| Formula | Symmetry | Case | Functional | Mean atomic volume [Å³ per atom] | experiment |
|---|---|---|---|---|---|
| CsBaBr2Cl | Pnma, No. 62 | no spin | DFT-PBE | 45 | - |
| CsKTeI4 | P-1, No. 2 | - | DFT-r2SCAN | 51 | - |
| Tl3Mo2Cl9 | R3m, No. 160 | - | r²SCAN+U | 28 | - |
| Ba2ThO4 | Pbam, No. 55 | - | r²SCAN+rVV10 | 19 | - |
| Rb4OBr2 | I4/mmm, No. 139 | - | r²SCAN+rVV10 | 35 | volume 36.52 Å³/atom (diffraction) |
| Li2CuO3 | C2/m, No. 12 | - | DFT-r2SCAN | 8 | - |
| Ba3Ca2Sb3 | P6_3/mcm, No. 193 | - | DFT-PBE | 38 | - |
| NaLi4F5 | R-3m | - | DFT-HSE06 | 9 | - |
| Fe4Co3Ir | Im-3m, No. 229 | - | DFT-r2SCAN | 12 | - |
| silicon chloride trifluoride | P2_1, No. 4 | - | r²SCAN+rVV10 | 18 | - |
| Tm2CoPa4O14 | C2/m, No. 12 | - | r²SCAN+U | 12 | - |
| PdNpTe | P63/mmc | - | DFT-PBE | 24 | - |